Simulation summary

According to r²SCAN+rVV10, a 2D form of ordered In0.5Ga0.5S [P-3m1] (3L) (remark: doubtful) has a valence band maximum below the vacuum level of 6.00 eV.
At the PBE level, ZrN [Immm] shows an average DOS within approximately ±0.4 eV of the Fermi level of 0.335 states/eV per atom, an isotropically averaged Drude plasma energy of 8.684 eV and a ρ0λ averaged over transport directions of 6.741 10⁻¹⁶ Ω m². In the lab, ZrN (Fm-3m) shows a plasma energy of 7.66 eV (film, 295 K, Drude-Lorentz fit to published optical spectra).
At the LDA level, a (100) slab of ordered Mg0.6Zn0.4O [C2/m] (8.6 Å thick film) shows an electron affinity (EA) of 4.35 eV.
According to PBE+D3(BJ), ZrI4 [P2/c] has a calculated density of 4.996 g/cm3, a mean nearest-neighbour (NN) spacing of 2.779 Å, a lattice parameter a of 7.166 Å, a unit-cell edge length b of 8.350 Å, a c of 7.012 Å and a cell angle beta (conventional cell) of 108.4 °. Experimentally, it has a density of 4.793 g/cm³ (monoclinic).
At the r²SCAN+rVV10 level, Re replacing Mo in ordered W0.5Mo0.5S2 [P-6m2] (site fraction 1/4) (remark: doubtful) shows a net spin magnetic moment per cell of 0.125 Bohr magnetons and a largest local magnetic moment (spin contribution) of 0.064 Bohr magnetons.
At the PBEsol level, ordered Sn0.5Ge0.5S1.5Se0.5 [C2/m] shows an energy of mixing ΔE_mix (reference states: Sn2S3Se and Ge2S3Se, both in space group R-3m) of 10.30 meV per atom.
According to PET-OMAD-S (machine-learned potential), TaNbC [P3m1] has a single-crystal elastic constant C44 of 65.88 GPa.
According to PBE, a (001) slab of C49 TiSi2 (5.4 Å thick film) has a workfunction of 4.43 eV. Measurements on TiSi2 (Fddd) find a work function of 3.95 eV.
According to PBE, a neutral Ge vacancy in GeO2 [P43212] (24-atom cell) (remark: doubtful) has a largest local magnetic moment (spin contribution) of 0.583 Bohr magnetons.
At the PBE level, ordered Mg0.125Cd0.375Zn0.5O [P3m1] shows an effective mass of electrons of 0.11 m0.
According to PBEsol, ordered Cs1.5Rb0.5O [Pn-3m] has an orientationally averaged effective hole mass (harmonic average) of 1.972 m0.
At the PBE level, a neutral Co vacancy in B2 CoFe [Pm-3m] (32-atom cell) shows a mean outward displacement of first-shell atoms from the defect site of -0.078 Å and a displacement d_max of the most displaced host atom of 0.078 Å.
According to AM05, Br replacing Te in NiAs-type CrTe (doped with 16.7% bromine) has an average DOS within approximately ±0.4 eV of the Fermi level of 0.647 states/eV per atom, a spin polarization P close to the Fermi level of 36.78 %, a net spin magnetic moment per cell of 22.7 Bohr magnetons and a largest local magnetic moment (spin contribution) of 3.487 Bohr magnetons.
At the PBE level, a (11-20) slab of ordered Ga0.5Al0.5As0.5Sb0.5 [P3m1] (6.3 Å thick film) shows a valence band maximum below the vacuum level of 5.07 eV.
According to r²SCAN, neutral Se on the Ga site (next to 1 Ga and 3 Se) in ordered GaSe0.5S0.5 [P6_3mc] ((0001)-oriented, in-plane biaxial strain of -1.5%, supercell size 32 atoms) (remark: doubtful) has a net spin magnetic moment per cell of 0.045 Bohr magnetons and a largest local magnetic moment (spin contribution) of 0.006 Bohr magnetons.
According to r²SCAN, MnCoAl2 [P4/mmm] (remark: doubtful) has an average DOS within approximately ±0.4 eV of the Fermi level of 0.461 states/eV per atom, a spin polarization P close to the Fermi level of -49.58 % and a largest local magnetic moment (spin contribution) of 2.783 Bohr magnetons.
At the MACE-MPA-0 (machine-learned potential) level, VAg3 [Pm-3m] shows a Voigt–Reuss–Hill shear modulus of 22.04 GPa, an isotropic Young's modulus in the Voigt–Reuss–Hill (VRH) scheme of 60.09 GPa, a single-crystal elastic constant C11 of 86.10 GPa, a single-crystal elastic constant C12 of 66.93 GPa, a single-crystal elastic constant C44 of 38.08 GPa and a Poisson's ratio (Voigt–Reuss–Hill average) of 0.363.
At the PBE0@PBE level, scheelite-type NaO4I [I41/a] shows a computed minimum direct band gap of 4.910 eV.
According to PET-OMat-S+D3(BJ) (machine-learned potential), a neutral vacant N site (next to 6 Sc) in ordered Sc0.75In0.25N [Pm-3m] (32-site supercell, all Δμ = 0 relative to the elemental phases) has a formation energy of 4.29 eV.
At the r²SCAN level, ordered TiTa0.5Nb0.5VN3 [C2] shows a calculated density of 7.927 g/cm3, a mean nearest-neighbour (NN) spacing of 2.086 Å, a lattice parameter a of 5.232 Å, a unit-cell edge length b of 9.051 Å, a c of 5.211 Å and a cell angle beta (conventional cell) of 109.4 °.
At the PBE level, a (010) slab of ordered Hf0.5Ti0.5Si [Pmn2_1] (13.3 Å thick film) (remark: doubtful: it includes the strain energy of another functional's geometry) shows a surface formation energy of 2.60 J/m^2.
According to r²SCAN, In substituting for Ga (site 1 of 6) in Ga6PAs5 [P3m1] (1 in 18) has a substitution energy E_sub of 0.15 eV.
According to r²SCAN, a slab model of the (110) surface of In (thickness ~13 Å, Ta replacing the outermost In atoms) has a computed band gap of 0.00 eV.
According to PBEsol, ordered Bi2Se0.5S2.5 [P2_1/m] has a Voigt–Reuss–Hill shear modulus of 18.23 GPa, an isotropic Young's modulus in the Voigt–Reuss–Hill (VRH) scheme of 47.08 GPa, a maximum zone-centre vibrational frequency of the computational cell of 279.8 cm-1, an energy of mixing ΔE_mix (reference states: Bi2Se3 and Bi2S3, both in space group Pnma) of 1.027 meV per atom, a Poisson's ratio (Voigt–Reuss–Hill average) of 0.291 and a longitudinal sound velocity vl (polycrystalline) of 2.930 km s⁻¹.
According to PBEsol, AlIn3AsSb3 [Amm2] (remark: doubtful) has a Debye characteristic temperature from elastic data of 216.4 K.
At the PBEsol level, a neutral Pd-on-Cu antisite (site 2 of 2) in PdCu3 [P4/mmm] (under -2% of biaxial strain in the (001) plane, 32-atom cell, Pd-rich) shows a formation energy of 0.17 eV.
At the RPBE level, a (110) slab of PdNiAu2 [P4/mmm] (8.3 Å thick film) shows a spin polarization P close to the Fermi level of -73.45 % and a largest local magnetic moment (spin contribution) of 0.716 Bohr magnetons.
At the PBEsol level, a (11-20) slab of ordered Hg0.5Zn0.5O [P3m1] (8.3 Å thick film) shows a mean nearest-neighbour (NN) spacing of 1.945 Å, a film thickness measured between the outermost atomic centers of 7.005 Å and a minimum distance between any two atoms of 1.831 Å.
According to r²SCAN+D4, a sheet of vulcanite (CuTe) [Pmmn] (1 layer) (remark: doubtful) has an average DOS within approximately ±0.2 eV of the Fermi level of 0.311 states/eV per atom.
At the HSE06@PBE level, WS2 [Cm] shows a computed band gap of 1.38 eV. In the lab, WS2 (P63/mmc) shows a band gap of 1.4 eV (indirect, bulk).
At the PBE level, the (010) surface of Sc2InAlN4 [C2/m] (4.8 Å film) shows a mean nearest-neighbour (NN) spacing of 2.030 Å, a film thickness measured between the outermost atomic centers of 3.192 Å and a minimum distance between any two atoms of 1.870 Å.
According to PBEsol, a (11-20) slab of ordered AlP0.75As0.25 [R3m] (9.8 Å thick film) has a computed minimum direct band gap of 1.082 eV.